[HSE06@PBE] (110) ordered Si0.5Ge0.5O2 surface in I41md, film thickness 8.6 Å: calculated smallest direct gap = 4.957 eV
[DFT-r2SCAN] Hf3S3Te2Se in P31m, nanosheet, 2-layer slab: calculated smallest direct gap = 1.130 eV
[revTPSS] (100) BiNaS2 surface in Fdd2, film thickness 8.1 Å: calculated smallest direct gap = 2.047 eV [observed: BiNaS2 (alloy, Fm-3m): band gap 1.4 eV (nanostructure, optical absorption)]
[DFT-PBE] (110) chalcopyrite GaCuS2 surface in I-42d, film thickness 3.8 Å: calculated smallest direct gap = 2.091 eV [observed: bulk GaCuS2 (I-42d): band gap 2.5 eV (77 K, direct, A transition, E parallel c, wavelength derivative reflectivity)]